Computed values

Crystal & Space group & System & Functional & Remark & Result & experiment \\
\hline
omega-Ti & - & substitutional Ge dopant (14-fold site), 1 in 36 & SOGGA11 & - & average DOS within approximately ±0.4 eV of the Fermi level 1.156 states/eV per atom & - \\
TaNbMo12 & R-3 & - & r2SCAN & - & mass density 10.61 g cm⁻³; average nearest-neighbour interatomic distance 2.721 Å; lattice parameter a 11.85 Å; unit-cell parameter c 5.503 Å; avg. distance from Nb to its 8 NNs 2.757 Å; avg. distance from Ta to its 8 NNs 2.761 Å & - \\
Ag8Ga & I4/mmm & - & r2SCAN+SOC & - & average DOS within approximately ±0.2 eV of the Fermi level 0.260 states/eV per atom & - \\
TiNb4Ge3 (titanium niobium germanide) & #140 & (101) slab, 6.7 Å film & PET-OMAD-S (machine-learned potential) & - & surface energy γ 2.0 J m-2 & - \\
NaBaSr3Ta3O12 & R-3m & - & r2SCAN & doubtful: the cell and its end members may not have kept one structure & enthalpy of mixing ΔH_mix from the Im-3m end members NaBa4Ta3O12 and NaSr4Ta3O12 1.684 meV/atom & - \\
Fr2AsOF5(100) surface & #107 & 12.7 Å film & HSE06 & - & theoretical E_g^dir 5.052 eV & - \\
AgRbSiF6 & #149 & - & vdW-DF-C09 & - & theoretical largest eigenvalue gap in the neighborhood of the Fermi level 3.335 eV; theoretical E_gap (HOMO-LUMO) 3.335 eV & - \\
HgZn2S3 (mercury zinc sulfide) & #156 & - & r2SCAN & - & hole conductivity effective mass (directional harmonic mean) 0.385 m0 & - \\
VWSn intermetallic & #139 & - & PET-OMat-S (machine-learned potential) & - & bulk modulus K 129 GPa & - \\
YCuIn5 & P4/mmm & neutral In-on-Cu antisite, 28-atom cell & HSE06 & - & average DOS within approximately ±0.4 eV of the Fermi level 0.320 states/eV per atom & - \\
Al5In2GeSb6 & #1 & middle pair & r2SCAN & - & lattice parameter a 7.623 Å; b 7.613 Å; unit-cell parameter c 15.79 Å; minimum distance between the two germanium atoms 6.139 Å & - \\
Ba2Cu3O5 & Cmmm & - & PBEsol & - & volume 15 Å³/atom & - \\
Hf5BN4 & I4/m & C substituting for N, 1 in 12 & r2SCAN & - & lattice parameter a 7.274 Å; unit-cell parameter c 4.574 Å; average bond length at the dopant site (6 nearest neighbors) 2.280 Å; ΔV_atom/V_atom 0.524 % & - \\
Y3Ag2Si4 (yttrium silver silicide) & #12 & - & r2SCAN+rVV10+SOC & - & average DOS within approximately ±0.4 eV of the Fermi level 0.343 states/eV per atom & - \\
KICl2(11-20) surface & #194 & 10.0 Å film & SevenNet-0 (machine-learned potential) & - & surface energy γ 0.1 J m-2 & - \\
wolframite-type NbGaO4(010) surface & - & 11.1 Å film & r2SCAN & - & ionization potential 7.7 eV & - \\
ZrPtGe (zirconium platinum germanide) & #186 & (11-20) slab, 4.3 Å film & r2SCAN & - & vacuum work function 4.5 eV & - \\
CsNiF3 (cesium nickel fluoride) & #160 & - & DD-r2SCANH & - & theoretical largest eigenvalue gap in the neighborhood of the Fermi level 9.346 eV; theoretical E_gap (HOMO-LUMO) 9.346 eV; maximum local spin moment 1.837 μB & CsNiF3 (P63/mmc): ordered moment = 2.26 μB (for Ni, neutron diffraction) \\
Rb3KAu2Sb2 & Pm & neutral Rb vacancy (site 3 of 3), 32-atom cell & PBEsol & doubtful: the moment doesn't fit the electron count, so bands are partly filled on this k-mesh & total spin magnetic moment of the cell 0.731 μB; maximum local spin moment 0.064 μB & - \\
Ti3Cu2O (titanium copper oxide) & #213 & (001) slab, 8.3 Å film & r2SCAN & - & surface energy γ 2.2 J m-2 & - \\
Ba2V2O7 (barium vanadium oxide) & #12 & (110) slab, 12.3 Å film & HSE12s & - & theoretical E_gap 5.4 eV & bulk Ba2V2O7 (P-1): band gap = 3.09 eV (powder, UV-visible absorption edge) \\
Hf2CuZn6 intermetallic & #164 & (0001) slab, 11.1 Å film & PBEsol & - & vacuum work function 4.6 eV & - \\
RuPtZnAl intermetallic & #216 & (110) slab, 12.7 Å film & r2SCAN+SOC & - & vacuum work function 4.8 eV & - \\
MgCuAgI4 (magnesium copper silver iodide) & #82 & - & HSE06 & - & E_f -0.8 eV/atom & - \\